Calculations on rhombohedral CaB₂SnO₆ (R-3, no. 148) (under 12 GPa) with rSCAN yield a hole mass (harmonic mean over directions) of 2.370 m_e.
In the lab, unstrained CsPbBr3 (Pnma) shows a hole mass of 0.26 m_e (angle-resolved photoelectron spectroscopy). With GGA-PBEsol, we obtain for CsPbBr3 (Amm2) (-1.2% uniaxial strain along [010]) a hole mass (harmonic mean over directions) of 0.210 m_e, an energy relative to the unstrained cell of 0.614 meV/atom and a uniaxial stress, positive in tension of -0.375 GPa.